## B2 NiGa (space group Pm-3m)
GAM results
formation energy from the elements: -0.67 eV per atom
experimental value: formation enthalpy -89.7 kJ/mol (give or take 0.02, by high-temperature direct synthesis calorimetry)

## SrHfSe3 (space group Amm2)
r²SCAN results
m_e*: 0.45 m₀

## PtCuGaMg (space group F-43m)
MACE-MPA-0 (machine-learned potential) results
VRH shear modulus G: 16.65 GPa
Young's modulus (Voigt–Reuss–Hill average): 47.57 GPa
C11: 111.9 GPa
C12: 111.1 GPa
C44: 53.60 GPa
Poisson's ratio (Voigt–Reuss–Hill average): 0.429

## GaSF (space group P3m1), at 0.5 GPa
LDA results
m_e*: 0.26 m₀

## Co7Ni2 (space group P-31m)
r2SCAN+rVV10 results
volume per atom: 10.6 A^3/atom

## Mg2HgZnS4 (space group R3m), constrained to the Cd2HgZnS4 lattice
PBEsol results
computed lowest direct bandgap: 0.910 eV

## KTlBa2Br6 (space group R3)
SCAN0 results
computed lowest direct bandgap: 6.147 eV

## InAl5P6 (space group C222)
PBEsol results
formation energy from the elements: -0.51 eV per atom

## Pb2Hg3SeTe4 (space group I4mm)
r²SCAN results
formation energy from the elements: -0.20 eV per atom

## Lu3TiSn2N2 (space group P3m1)
HSE06 results
volume per atom: 17.8 A^3/atom

## Li2MnSiSe4 (space group I-4)
r²SCAN results
volume per atom: 23.5 A^3/atom

## InGa3N2As2 (space group R3m), under an applied pressure of 8 GPa
WC results
computed band gap: 0.00 eV

## SnPb5SeTe5 (space group Cm)
TPSS results
remark: doubtful: it includes the strain energy of another functional's geometry
formation energy from the elements: -0.41 eV per atom

## diphosphorus trisulfide (P2S3) (space group P2_1/c), constrained to the As2S3 lattice
PBE0 results
computed band gap: 3.72 eV

## C14H16Cu2N8S4 (space group P-1)
HSE06+D3(BJ) results
maximum local spin moment: 0.591 μ_B

## Hg2SeS (space group P-4m2)
PBEsol results
formation energy from the elements: -0.18 eV per atom

## Ir4Hg3Si (space group I4/mmm)
PET-MAD-S 1.6 (machine-learned potential) results
formation energy from the elements: 0.34 eV per atom

## lithium oxide (Li2O) (space group Pnma), under an applied pressure of 4 GPa
LAK results
hole effective mass (harmonic mean over directions): 1.597 m₀

## Cs4Ca2Cl4IBr3 (space group Amm2), uniaxial strain ∥ [010]: -0.5%
RS-DDH results
computed band gap: 6.88 eV

## VPt3Se4Te4 (space group P3m1), magnetic ordering: ferromagnetic
rVV10 results
electronic density of states near the Fermi level (within about 0.4 eV): 0.485 states/eV per atom
spin polarization P close to the Fermi level: 37.54 %
maximum local spin moment: 1.634 μ_B

## Al7Sb5As2 (space group R3m), under an applied pressure of 4.5 GPa
LAK results
computed band gap: 1.17 eV

## NpS (space group Fm-3m), +2.4% biaxial strain in the (001) plane
PBEsol results
volume per atom: 20.6 A^3/atom

## RhC6N6H3 (space group P-31m), +1.2% biaxial strain parallel to (0001)
GLLB-SC results
remark: doubtful
m_e*: 1.94 m₀

## Ru2TaVO8 (space group Imm2)
PBEsol results
volume per atom: 10.4 A^3/atom